ilmenite-type NaNbO3 was studied in PBEsol, where its calculated minimum vertical gap between the valence and conduction bands equals 4.14 eV. Experimentally, NaNbO3 (Pbcm) has a smallest direct gap of 4.45 eV (295 K, spectroscopic ellipsometry).
Within phonons at Γ and the response to a field (r2SCAN), Cd2Si2BiAs3 (C2, No. 5) is found to have a DC dielectric constant specified in the AMSET settings of 17.4 and an effective polar phonon frequency in energy units of 18 meV.
ScAl2B6 (P6/mmm, No. 191) was studied in time-dependent r2SCAN, where its position of the main maximum of −Im(1/ε) in TD-DFT equals 22.0 eV.
Within r2SCAN, D019 MgCd3 is found to have an enthalpy of formation of -0.1 eV/atom. Experimentally, MgCd3 (P63/mmc) has a formation enthalpy of -20.8 kJ/mol for MgCd3 (298 K).
The (103) facet of AcHg2O (P4/nmm, No. 129) was studied in r2SCAN, where its surface energy per unit area equals 0.6 J m-2.
Within r2SCANh, langasite-type Ba3Ga3NbSi2O14 is found to have an enthalpy of formation of -2.9 eV/atom.
The (110) facet of In4S (I4/m, No. 87) was studied in r2SCAN+rVV10, where its surface energy per unit area equals 0.2 J m-2.
BaCaTi2O6 (Amm2, No. 38) was studied in Meep, on r2SCAN with the gap of HSE06, where its efficiency of one zone of a flat lens at a wavelength of 633 nm equals 40.7 %.
Within r2SCAN+U, MnV4O12 (C2, No. 5) is found to have a shear modulus of 28 GPa and a Young's modulus of elasticity of 72 GPa.
Li7NbO6 (R3, No. 146) was studied in Boltzmann equation in the hybrid HSE06, where its coherence (tunnelling) conductivity normalised to total κ_L at 300 K (HSE06 + BTE) equals 24.31 %, its HSE06 anisotropy ratio (max/min) of the lattice thermal conductivity at 300 K equals 1.38, its HSE06 lattice thermal conductivity along the least conductive direction at 300 K equals 3.05 W/m-K, its mean phonon Γ/ω (HSE06, 300 K) equals 5.3 % and its average κ_L at 300 K (HSE06, BTE) equals 3.44 W/m-K.
Within r2SCAN+rVV10, BaAgIn4 (Cmcm) is found to have a net magnetization of 0.0 μB per atom.
Within r2SCAN, Sc5CO5 (C2/m, No. 12) is found to have a shear modulus of 117 GPa and a Young's modulus of elasticity of 285 GPa.
Mn3FeAl4 (P4/mmm, No. 123) was studied in r2SCAN+DMFT at 600 K with a fixed double counting, where its relative change in resistivity for a tenfold reduction in the assumed scattering rate equals 8 %, its thermoelectric power factor S²σ of the paramagnetic phase at 600 K from DMFT equals 0.0 μW/(cm K²) and its DMFT-calculated κ_el at 600 K equals 10.3 W/m-K.
Within Meep, on r2SCAN, MgPt3Ga3 (R-3, No. 148) is found to have a wire-grid polarizer extinction ratio at 248 nm of 24.8 dB and a transmission of the wire grid at 248 nm of 45 %.
Within perturbation theory (r2SCAN), ternary skutterudite Rh2Ge3Se3 (R-3) is found to have a high-frequency dielectric constant used as input to AMSET of 16.0.
Within r2SCAN+rVV10, AgNb2Te4 (Pm, No. 6) is found to have a net magnetization of 0.0 μB per atom.
Within r2SCAN+U, NaO3 (Imm2, No. 44) is found to have a fraction of the positive contribution to thermal expansion canceled by modes with negative Grüneisen parameters at 300 K (r2SCAN+U) of 0.00 %, a minimum directional thermal expansion coefficient at 300 K (r2SCAN+U) of -0.3 10⁻⁶/K and a highest linear CTE in any direction (r2SCAN+U, 300 K) of 66.2 10⁻⁶/K.
Within r2SCAN, PtAu7 (Fm-3m, No. 225) is found to have an enthalpy of formation of 0.0 eV/atom.
MoBr2Cl3 (P-1) was studied in r2SCAN+U+rVV10 (remark: the magnetic order is undecided), where its net magnetization equals 0.2 μB per atom.
SrCa(O2)2 (C2, No. 5) was studied in DD-r2SCANH with spin-orbit coupling, where its calculated band gap equals 7.0 eV.
Within r2SCAN, Ba3Ta2O7 (I4/mmm, No. 139) (remark: without scattering by electrons; metallic, and in good metals electrons carry most of the heat; the lattice part leaves out scattering by electrons, so may be too high) is found to have an a-axis lattice thermal conductivity at 300 K (r2SCAN, phonon BTE) of 9.29 W/m-K, a lattice thermal cond. κ_latt ∥ b (T = 300 K, r2SCAN, Boltzmann eq.) of 9.29 W/m-K, a r2SCAN BTE lattice thermal conductivity along c at 300 K of 3.79 W/m-K, an isotopically pure average lattice thermal conductivity at 300 K (r2SCAN, BTE) of 7.49 W/m-K and a highest principal lattice thermal conductivity (LTC) at 300 K from an r2SCAN phonon BTE calculation of 9.29 W/m-K.
Within strained cells' stresses (r2SCAN+rVV10), Tl2Cu2SnS4 (Ibam, No. 72) is found to have an input longitudinal modulus for the AMSET calculation of 62 GPa.
Within r2SCAN+rVV10, Nb3C2 (C2/m) is found to have a spin polarization P of the electric current (P < 0 for minority spin) of 0.00 %, a Fermi velocity (RMS average) of 3.70 10⁵ m/s, a lowest intraband plasma frequency over all polarization directions of 3.36 eV, an electron mean free path–resistivity product λρ_0 of 14.5 10⁻¹⁶ Ω m², a resistivity times electron mean free path along the axis where the product is smallest of 11.5 10⁻¹⁶ Ω m² and a ρλ figure of merit along the least favorable axis of 16.9 10⁻¹⁶ Ω m².
Within HSE06, on the structure from r2SCAN, LaGeBO5 (P31, No. 144) is found to have an ion-clamped dielectric constant from the HSE06 hybrid functional of 3.30.